Formula  Theory  V/N [Å^3/atom]  measured
B-Ta2O5  HSE  12  Ta2O5 (Pmmm): volume = 12.73 Å³/atom (diffraction)